Calculated properties

We ran LDA on CaF6GaLi [P-31c, #163] (remark: doubtful: it includes the strain energy of another functional's geometry) and found that its formation energy is -3.36 eV per atom.

When 2H-tantalum disulphide [P63/mmc, #194] is calculated with PBE+D3(BJ), the lowest optical phonon at the zone centre (negative if imaginary) is 20.35 cm⁻¹.

Experiment gives GaSb (P63mc) a band gap of 0.84 eV (nanostructure, monochromated valence EELS onset). When wurtzite gallium(III) antimonide [P63mc, #186] is calculated with PBEsol (remark: doubtful: the gap is so narrow that the bands may be crossed or inverted), the computed smallest direct gap is 0.020 eV.

In experiments on Mg0.4Zn0.6O (alloy, wurtzite, P63mc), the optical gap is 4.35 eV (film, 298 K, approximate, excitonic absorption edge, barrier layers, optical transmittance). We ran PBE on ordered Mg0.4Zn0.6O [Imm2, #44] ((001) biaxial strain, ε = -2.25%) and found that its computed smallest direct gap is 1.604 eV.